Computed values

Compound & Space group & System & measured & Method & Volume [Å³ per atom] \\
\hline
Ti$_4$WC$_2$N$_3$ & R3m & - & - & PBEsol & 9.6 \\
TiTaAl2 & Pmmm & - & - & PBE & 16.5 \\
ordered GeS$_{0.125}$Se$_{0.875}$ & Pm & (001) biaxial strain, ε = -3% & - & rev-vdW-DF2 & 22.0 \\
vacancy-ordered double perovskite cesium tin(IV) iodide & - & +1% [001] uniaxial strain & unstrained Cs2SnI6 (Fm-3m): volume 43.67 Å³/atom (293 K, diffraction) & PBEsol & 43.0 \\
Ba2BiTaO6 & C2/m & - & - & SevenNet-0+D3(BJ) (machine-learned potential) & 15.9 \\
c-boron nitride & - & (111) biaxial strain, ε = +1.5% & unstrained BN (F-43m): volume 5.91 Å³/atom (diffraction) & CHGNet 0.3.0 (machine-learned potential) & 6.1 \\
rock-salt tin monosulfide & - & - & volume 24.39 Å³/atom (diffraction) & MACE-MPA-0 (machine-learned potential) & 25.1 \\
SnSi$_5$ & P3m1 & - & - & LDA & 21.5 \\
Cu$_3$Ag$_3$Sn$_2$ & P4mm & under 2.5 GPa & - & PBE & 16.9 \\
SiCO4 & P2 & +1.5% biaxial strain in the (001) plane & - & PBEsol & 9.8 \\
ferroelectric orthorhombic zirconia & - & (001) biaxial strain, ε = -2% & unstrained ZrO2 (Pca21): volume 11.28 Å³/atom (diffraction) & rigid-ion Morse (force field) & 11.1 \\
lead titanate (PbTiO$_3$) & Amm2 & - & PbTiO3 (P4mm): volume 12.63 Å³/atom (diffraction) & RPBE & 13.6 \\